Calculated properties

compound, space group, case, observed, functional, remark, calculated energy gap [eV]
gamma-SnF2, P41212, "(001) surface, 10.3 Å film", -, LDA, -, 2.85
MgTaNbO6, P-421m, "(100) slab, 7.1 Å thick", -, HSE06@PBE, "doubtful: the step to a band edge, which was taken from another method's bands, may not hold here", 4.83
vacancy-ordered double perovskite cesium hexabromoplatinate, Fm-3m, "(110) slab, 3.9 Å thick", bulk Cs2PtBr6 (Fm-3m): optical gap = 1.88 eV (powder), r²SCAN, -, 2.09
Ni5PtSi3, Amm2, -, -, LDA, -, 0.00
lonsdaleite (carbon), P63/mmc, "(0001) slab, 10.4 Å slab, dangling bonds saturated with H", "bulk C (phase not stated): band gap = 5.5 eV (293 K, insulating carbon)", SCC-DFTB+LJ (tight binding), -, 7.21
TiTa2N3, I4/mmm, "(001) surface, 19.5 Å film", -, LDA, -, 0.00
BiSbTe3, -, two-dimensional (2D) nanosheet, -, HSE06@PBE, -, 1.19
In2SbAs, Cm, -, "InAs0.50Sb0.50 (alloy, zinc blende, F-43m): band gap = 0.11 eV (film, 5 K, magneto-infrared transmission)", PBEsol, -, 0.00